r2SCAN meta-GGA predicts that PtGe4S3Te2 [I4mm] has a volume of 22.3 Å³/atom.
HSE06 hybrid DFT gives Cd2Hg3S5 [R3m] (-1.2% uniaxial strain along [1-100]) a volume of 25.8 Å³/atom.
DFT-LDA predicts that wurtzite InSb [P63mc] has a volume of 34.0 Å³/atom. Experiment gives InSb (F-43m) a volume of 34.12 Å³/atom (diffraction).
EAM (force field) predicts that FeCo₉Pt₂ [P3m1] has a volume of 11.7 Å³/atom.
r2SCAN meta-GGA gives HfZrGe2O8 [Pm] a volume of 11.4 Å³/atom.
DFT (PBEsol) gives AgInSe₂ [Imma] a volume of 21.7 Å³/atom. As measured, AgInSe2 (I-42d) has a volume of 27.00 Å³/atom (diffraction).
TM gives Ba2OsN2 [I4/mmm] a volume of 22.3 Å³/atom.
HSE06 hybrid DFT predicts that Fe₃As₂O₈ [P1̄] has a volume of 12.9 Å³/atom.
DFT (PBEsol) predicts that Ba₂UCuO₆ [I4/mmm] has a volume of 14.5 Å³/atom.
PET-MAD-S 1.6 (machine-learned potential) gives CrFeH [Pmma] a volume of 7.7 Å³/atom.
MACE-MPA-0+D3(BJ) (machine-learned potential) gives AuCl₃ [P2₁/c] (under biaxial strain of +1% in the (001) plane) a volume of 27.2 Å³/atom. When unstrained AuCl3 (P21/c) is measured, the volume is 26.81 Å³/atom (diffraction).
r²SCAN+rVV10 predicts that WPtNi2Ge2 [P4mm] has a volume of 13.5 Å³/atom.
r2SCAN meta-GGA predicts that CdCuO₂ [I4̄2d] has a volume of 13.7 Å³/atom.
DFT (PBEsol) predicts that Ta₂W₃TiC₆ [P4mm] has a volume of 10.4 Å³/atom.
r2SCAN meta-GGA predicts that Zr₃Ti₃N [P1] (at 3 GPa) has a volume of 17.7 Å³/atom.
HSE06 hybrid DFT predicts that Nb3Al2Mo4 [P-3m1] has a volume of 16.2 Å³/atom.
r2SCAN meta-GGA gives TaWIr₆ [P6̄m2] (under biaxial strain of -1% in the (0001) plane) a volume of 14.5 Å³/atom.
DFT (PBEsol) gives MoGeO₄ [Pmmm] (remark: doubtful) a volume of 10.3 Å³/atom.
MEAM (force field) predicts that PdCu₈ [I4/mmm] has a volume of 11.9 Å³/atom.
PET-OMat-S (machine-learned potential) gives CoIn₈ [P6̄2m] (under biaxial strain of +1.5% in the (0001) plane) a volume of 24.8 Å³/atom.
HSE06+D3(BJ) predicts that VSnSe₂Te₂ [P2/m] (remark: not the ground state; doubtful) has a volume of 24.7 Å³/atom.
PET-OMat-S (machine-learned potential) gives CuAl [Pm3̄m] a volume of 13.2 Å³/atom. In experiments on CuAl (C2/m), the volume is 14.03 Å³/atom (diffraction).
r2SCAN meta-GGA predicts that HfZr₂Pt₄Bi₄ [I4̄2m] has a volume of 24.6 Å³/atom.
PET-OMAD-S (machine-learned potential) predicts that Pb2GeSe4 [P21/m] has a volume of 26.8 Å³/atom.